First-principles data

PBEsol gives the theta-tantalum mononitride(11-20) surface (space group P-6m2) (5.9 Å thick) a mean nearest-neighbor separation of 2.102 Å, a slab thickness between the outermost nuclei of 4.177 Å and a minimum nearest-neighbour distance of 2.047 Å.
r²SCAN+D3(BJ) gives Hf2ZrS4Te2 (space group C2/m) (remark: doubtful) a m_e* of 0.66 m₀.
PBE gives a neutral vacant tantalum site in cubic perovskite KTO (35 atoms/cell) a computed largest energy gap near the Fermi level of 2.791 eV and a computed HOMO-LUMO energy gap ΔE_HL of 0.000 eV. In experiments on undoped KTaO3 (Pm-3m), the band gap is 3.5 eV (powder, diffuse reflectance).
r2SCAN predicts that the gallium(III) phosphide(110) surface (9.7 Å thick) has an electron affinity χ of 4.29 eV. When it is measured, the electron affinity is 3.74 eV ((110) face, photoemission ionisation energy less the band gap).
r2SCAN gives the (10-10) surface of BaCl2 (space group P-62m) (20.7 Å film) an ionization potential (IP) of 7.19 eV.
PBE predicts that the hcp zinc(0001) surface (21.6 Å thick) (remark: doubtful: it includes the strain energy of another functional's geometry) has a surface energy of 0.34 J m⁻². When the (0001) surface of Zn (P63/mmc) is measured, the surface energy is 0.4 J/m² (single crystal, (0001) face, 298 K, approximate value, cleavage).
PW91 predicts that a neutral vacant hafnium site (4-fold site) in ordered HfSn0.5Si0.5O4 (space group I-4m2) (24 atoms per supercell, pure elements as reference) (remark: doubtful: it includes the strain energy of another functional's geometry) has a defect formation energy of 17.00 eV.
PBEsol gives the cesium fluorosilicate(110) surface (space group Fm-3m) (12.5 Å thick) a computed E_g^dir of 6.558 eV.
PBEsol gives sulvanite-type copper tantalum sulfide an enthalpy of formation of -0.63 eV per atom.
PBEsol predicts that the ordered Ga0.5Al0.5P0.5Sb0.5(11-20) surface (space group P3m1) (8.2 Å thick) has a mean nearest-neighbor separation of 2.416 Å, a slab thickness between the outermost nuclei of 7.279 Å and a minimum nearest-neighbour distance of 2.320 Å.
MACE-MPA-0 (machine-learned potential) gives a substitutional titanium impurity at the hafnium site in hafnium mononitride (space group Fm-3m) (1 in every 16 substituted) a substitution energy E_sub of 0.07 eV.
PBE predicts that AgAl (space group R-3m) has a unit-cell edge length a of 2.965 Å, a c lattice constant of 13.37 Å, a calculated density of 6.601 g/cm^3, a mean nearest-neighbor separation of 2.809 Å and a minimum nearest-neighbour distance of 2.809 Å.